Simulation summary

When cubic perovskite strontium tin oxide is calculated with DFT (r2SCAN), the volume is 13.3 Å³ per atom. In experiments on SrSnO3 (Pnma), the volume is 13.13 Å³/atom (diffraction).

When InGa<sub>3</sub>N<sub>4</sub> (space group P3m1, #156) (-1% axial strain in the [0001] direction) is calculated with GFN1-xTB (tight binding), the volume is 13.9 Å³ per atom.

When Ga<sub>5</sub>InN<sub>6</sub> (space group P3m1, #156) is calculated with DFT (r2SCAN), the volume is 12.0 Å³ per atom.

When Mg<sub>2</sub>CdZnO<sub>4</sub> (space group P4/mmm, #123) (biaxially strained by +2% in the (110) plane) is calculated with MACE-MPA-0 (machine-learned potential), the volume is 11.3 Å³ per atom.

We ran DFT-PBEsol on GaAl<sub>6</sub>P<sub>7</sub> (space group Cm, #8) and found that its volume is 20.4 Å³ per atom.

When SiGe (space group C2/c, #15) (external pressure of 2 GPa) is calculated with GFN1-xTB (tight binding), the volume is 22.6 Å³ per atom.

We ran PET-OMat-S (machine-learned potential) on theta-Al<sub>2</sub>Cu (space group I4/mcm, #140) (biaxially strained by +3% in the (001) plane) and found that its volume is 15.4 Å³ per atom. In the lab, unstrained Al2Cu (I4/mcm) shows a volume of 14.96 Å³/atom (diffraction).

When wurtzite MgS (space group P63mc) (-0.8% biaxial strain in the (0001) plane) is calculated with DFT-PBEsol, the volume is 22.4 Å³ per atom. Experiment gives unstrained MgS (Fm-3m) a volume of 17.61 Å³/atom (diffraction).

We ran PBE+D3(BJ) on ScSbSeTe<sub>2</sub> (space group R3m, #160) and found that its volume is 27.7 Å³ per atom.

When La<sub>2</sub>ZnTi<sub>3</sub>O<sub>10</sub> (space group I-4m2, #119) (biaxially strained by +0.8% in the (110) plane) is calculated with PET-OMAD-S (machine-learned potential), the volume is 12.3 Å³ per atom.

When BST 50/50 (space group P4/mmm, #123) is calculated with PET-MAD-S 1.6 (machine-learned potential), the volume is 12.3 Å³ per atom.

We ran DFT-PBEsol on Hf<sub>2</sub>WMo<sub>3</sub>N<sub>6</sub> (space group P3m1, #156) (biaxially strained by -0.75% in the (0001) plane) and found that its volume is 10.3 Å³ per atom.

When ε-iron monosilicide is calculated with SevenNet-0 (machine-learned potential), the volume is 11.0 Å³ per atom.

When Ti<sub>3</sub>Nb<sub>3</sub>Al<sub>2</sub>C<sub>4</sub> (space group P-3m1, #164) (biaxially strained by +3% in the (10-10) plane) is calculated with DFT-PBE, the volume is 13.8 Å³ per atom.

We ran PET-OMat-S (machine-learned potential) on titanium(IV) oxide(B) and found that its volume is 12.2 Å³ per atom. As measured, TiO2 (P42/mnm) has a volume of 10.39 Å³/atom (300 K, diffraction).

We ran MACE-MPA-0 (machine-learned potential) on HfNbC<sub>2</sub> (space group P-6m2, #187) and found that its volume is 12.2 Å³ per atom.